First-principles data

MnFeAl2 (space group P4/mmm), -1.5% uniaxial strain along [100] by PBEsol => magnetization M 0.62 Bohr magnetons per atom; vs expt.: unstrained MnFeAl2 (alloy, Pm-3m): saturation moment per atom 0.44 μB (2 K, SQUID)
FeCoF₄ (iron cobalt fluoride) (space group Cmmm), -1.6% uniaxial strain along [010] by SCAN => magnetization M 0.17 Bohr magnetons per atom